DFT results

According to HSE06 hybrid DFT, GeSe2 (space group #122) has a lattice constant a of 6.007 Å and a lattice constant c of 9.535 Å. Measurements on GeSe2 (I-42d) find a = 5.731, c = 9.691 Å (powder X-ray diffraction).